DFT results

| formula | space group | case | measured | method | result |
|---|---|---|---|---|---|
| rhombohedral AlScN2 | R3m | -3% biaxial strain in the (11-20) plane | - | DD-PBE0 | calculated smallest direct gap 4.327 eV |
| rhombohedral Sb2Te3 | R-3m | +3.6% shear strain between [11-20] and [0001] | - | HSEsol | calculated smallest direct gap 0.371 eV |
| trigonal SnSiGe2 | P3m1 | - | - | HISS | calculated smallest direct gap 0.411 eV |
| trigonal Al2InP3 | P3m1 | -0.5% biaxial strain in the (0001) plane | - | hybrid DFT (HSE06) | calculated smallest direct gap 2.775 eV |
| monoclinic ZnCu2SiS2Te2 | C2 | -1.5% biaxial strain in the (001) plane | - | DFT (LDA) | calculated smallest direct gap 0.615 eV |
| monoclinic BiLi5F8 | C2/m | - | - | HSE12s+SOC | calculated smallest direct gap 5.733 eV |
| tetragonal AlCd2KS4 | I-42m | - | - | hybrid DFT (HSE06) | calculated smallest direct gap 2.596 eV; hole mass (harmonic mean over directions) 1.148 m_e |
| CoSb2-type IrN2 | - | -2.4% uniaxial strain along [010] | - | SCAN+rVV10 | calculated smallest direct gap 1.098 eV |
| rhombohedral ScCsSTe | R3m | - | - | r2SCANh | calculated smallest direct gap 2.243 eV |
| rhombohedral ZrS2 | R-3m | +3% biaxial strain in the (0001) plane, other dimensions held | - | rev-vdW-DF2 | calculated smallest direct gap 1.375 eV |
| orthorhombic Al2Ga2As3Sb | Cmm2 | +2% uniaxial strain along [010] | - | hybrid DFT (HSE06) | calculated smallest direct gap 1.037 eV; energy relative to the unstrained cell 3.182 meV/atom; uniaxial stress, positive in tension 2.067 GPa |
| Cs3KLi4O4 | P1 | - | - | DFT-PBEsol | calculated smallest direct gap 1.625 eV |
| monoclinic Al2Ga3As3P2 | Cm | +2.25% shear strain between [001] and [010] | - | GW (G0W0 from PBEsol) | calculated smallest direct gap 1.964 eV |
| orthorhombic Zn3HgSeTe3 | Pmm2 | - | - | DFT (LDA) | calculated smallest direct gap 0.416 eV |
| Zn4P2IBr | I-4 | - | - | M06-SX | calculated smallest direct gap 2.866 eV |
| orthorhombic GaAl3As3Bi | Pmm2 | - | - | hybrid DFT (HSE06) | calculated smallest direct gap 1.122 eV |
| 2H-CuScO2 | - | -2% uniaxial strain along [1-100] | unstrained CuScO2 (3-layer polytype, R-3m): optical gap = 3.88 eV (powder, UV-vis absorption spectra) | HSE12 | calculated smallest direct gap 4.188 eV |
| orthorhombic NH4At | Imm2 | +1% biaxial strain in the (001) plane | - | hybrid DFT (HSE06) | calculated smallest direct gap 3.867 eV |
| trigonal Ge3Si | P3m1 | - | - | hybrid DFT (HSE06) | calculated smallest direct gap 0.592 eV |
| orthorhombic Al2PSb | Pmc2_1 | +1.2% uniaxial strain along [001] | - | HISS | calculated smallest direct gap 1.753 eV |
| ilmenite SnZnO3 | - | +3.6% uniaxial strain along [0001] | unstrained SnZnO3 (R-3): band gap = 3.7 eV (powder, optical absorption) | hybrid DFT (HSE06) | calculated smallest direct gap 3.381 eV; energy relative to the unstrained cell 8.386 meV/atom; uniaxial stress, positive in tension 6.532 GPa |
| SiP | R3m | +2% uniaxial strain along [1-100] | unstrained SiP (Cmc21): band gap = 1.71 eV | HSE06+D3(BJ) | calculated smallest direct gap 2.472 eV |
| Cd2Sn2P3Sb | C2 | +4.5% biaxial strain in the (010) plane, other dimensions held | - | hybrid DFT (HSE06) | calculated smallest direct gap 0.311 eV |
| tetragonal ZnCdSSe | P-4m2 | - | Cd0.5Zn0.5S0.5Se0.5 (wurtzite, P63mc): band gap = 2.45 eV (film, 300 K, optical transmission) | DFT-PBEsol | calculated smallest direct gap 0.970 eV |